Calculated properties

| Formula | Space group | Case | Theory | Mean atomic volume [Å³/atom] | expt. |
|---|---|---|---|---|---|
| delta-tungsten mononitride | - | - | LDA | 9.9 | volume = 10.23 Å³/atom (diffraction) |
| ordered In0.2Al0.8Sb | R3m, rhombohedral | - | MACE-MPA-0 (machine-learned potential) | 31.0 | - |
| Ni3Ag2CuSn2 | Pmm2 | +1% biaxial strain in the (001) plane | LDA | 14.2 | - |
| antifluorite diberyllium carbide | - | -1.5% uniaxial strain along [111] | PET-OMAD-S (machine-learned potential) | 6.6 | unstrained Be2C (Fm-3m): volume = 6.77 Å³/atom (diffraction) |
| ordered Hf0.5Ti0.5O2 | Pmc21, orthorhombic | -1.5% biaxial strain in the (100) plane | r²SCAN | 17.9 | - |
| ordered Sc0.625Al0.375N | R-3m, rhombohedral | at 4 GPa | PBEsol | 9.9 | - |
| Li4AlTaO6 | Amm2 | +3% biaxial strain in the (100) plane | PBEsol | 11.0 | - |
| InGaPAs | R3m, rhombohedral | -0.5% biaxial strain in the (0001) plane | PBEsol | 23.9 | - |